Calculated properties

[r2SCAN] Al1 Ga1 In1 O6 Sc1 (space group R3, #146): calculated direct gap Eg,dir = 3.840 eV
[r²SCAN+D3(BJ)] Ga4 Se3 Te1 (space group P3m1, #156): calculated direct gap Eg,dir = 1.015 eV
[HSE06@PBE] Ba2 La1 O6 Ta1 (space group C2/m, #12): calculated direct gap Eg,dir = 5.584 eV
[PBEsol] O2 Sn1 (space group P3221, #154): calculated direct gap Eg,dir = 1.845 eV [experimental value: O2 Sn1 (P42/mnm): band gap = 3.6 eV (300 K, optical)]
[WC] Bi1 Sb1 Se1 Te2, two-dimensional structure, under an in-plane biaxial strain of -1%: calculated direct gap Eg,dir = 1.082 eV
[vdW-DF-C09] Ba1 Bi1 Na1 O6 Zr1 (space group F-43m, #216), +1% (001) biaxial strain, out-of-plane dimension fixed: calculated direct gap Eg,dir = 1.081 eV
[LDA] Ga2 Se1 Te3 Tl2 (space group Fmm2, #42), uniaxial strain ε = -0.75% along [100] (remark: doubtful: the gap is so narrow that the bands may be crossed or inverted): calculated direct gap Eg,dir = 0.077 eV
[HSEsol] Ag1 Bi1 Cl1 P1, two-dimensional structure: calculated direct gap Eg,dir = 1.483 eV
[GW (G0W0 from PBE)] cubic LaAlO3 (space group Pm-3m, #221), uniaxial strain ε = -4.5% along [111]: calculated direct gap Eg,dir = 4.464 eV [experimental value: unstrained LaAlO3 (perovskite, R-3c): band gap = 5.6 eV]
[PBE+D3(BJ)] Al3 In1 O6 (space group R3, #146), ε_biax = +1.5% in the (11-20) plane: calculated direct gap Eg,dir = 3.640 eV
[WC] ilmenite MgSnO3, ε_biax = -1% in the (0001) plane: calculated direct gap Eg,dir = 2.648 eV
[LDA] Mo2 Re1 S8 Ta1 (space group Pmm2, #25): calculated direct gap Eg,dir = 1.366 eV
[HSE06@PBE] B3PAs2 (space group Imm2), +2.4% biaxial strain in the (100) plane, other dimensions held: calculated direct gap Eg,dir = 2.489 eV
[LDA] As3 In8 P5 (space group Pm, #6) (remark: doubtful: the gap is so narrow that the bands may be crossed or inverted): calculated direct gap Eg,dir = 0.142 eV
[HSE06@PBE] O2 Si1 (space group I4/mmm, #139), uniaxial strain ε = -2% along [100]: calculated direct gap Eg,dir = 7.196 eV [experimental value: unstrained O2 Si1 (P42/mnm): optical gap = 8.75 eV (single crystal, 290 K, optical absorption threshold)]
[PBEsol] Ag1 Br2 In1 (space group R3m, #160): calculated direct gap Eg,dir = 1.742 eV
[HSE06@PBE] matlockite-type BaFI (space group P4/nmm), -0.8% uniaxial strain along [100]: calculated direct gap Eg,dir = 4.775 eV
[rVV10] Bi3 Ge1 S7 Sb1 (space group P3m1, #156): calculated direct gap Eg,dir = 0.495 eV
[HSE06@PBE] Ag1 Br6 K2 Sb1 (space group Fm-3m, #225), with the lattice vectors of K2AgSbCl6: calculated direct gap Eg,dir = 2.617 eV
[GW (G0W0 from PBE)] Ge2 S1 Se1 (space group Pmn21, #31): calculated direct gap Eg,dir = 1.592 eV [experimental value: Ge2 S1 Se1 (alloy, Pnma): smallest direct gap = 1.38 eV (polarised absorption and photoreflectance)]
[PBE0@PBE] Al1 Ga5 N6 (space group P3m1, #156), uniaxial strain ε = +1% along [11-20]: calculated direct gap Eg,dir = 4.079 eV
[HSE06] SiBr4 (space group P21/c), +1.5% uniaxial strain along [001], other dimensions held: calculated direct gap Eg,dir = 5.394 eV
[PBE] CdZnTe2 (space group P-4m2), -2% biaxial strain in the (001) plane: calculated direct gap Eg,dir = 0.723 eV
[PBE+SOC] Hf1 O6 Si2 (space group C2, #5): calculated direct gap Eg,dir = 5.272 eV
[PBE] Ba2 Bi1 O6 Ta1 (space group R-3, #148), ε_biax = +0.8% in the (10-10) plane (remark: doubtful: the cells may differ in a second way, such as a distortion that only some of them made, so their differences needn't come from the stated change): calculated direct gap Eg,dir = 2.438 eV [experimental value: Ba2 Bi1 O6 Ta1 (R-3): band gap = 3.2 eV (film, 40 nm, optical absorption)]
[PBE0@PBE] Cd1 F4 Sr1 (space group R-3m, #166), at a pressure of 12 GPa: calculated direct gap Eg,dir = 7.879 eV
[PBE] pyrochlore La2Ti2O7, +3% strain along [110], no Poisson relaxation: calculated direct gap Eg,dir = 2.676 eV [experimental value: unstrained La2Ti2O7 (P21): optical gap = 4.0 eV]
[GLLB-SC] Zr3GeO8 (space group I-42m), +2.4% biaxial strain in the (001) plane, other dimensions held: calculated direct gap Eg,dir = 6.867 eV
[LDA] Li2CdSiO4 (space group C2/m), +2.4% biaxial strain in the (001) plane: calculated direct gap Eg,dir = 2.528 eV
[HSE06@PBE] monoclinic Cd3TeO6: calculated direct gap Eg,dir = 2.220 eV
[r2SCAN] PbBr2, sheet: calculated direct gap Eg,dir = 3.594 eV
[r2SCAN] ZrSn3S8, sheet: calculated direct gap Eg,dir = 1.557 eV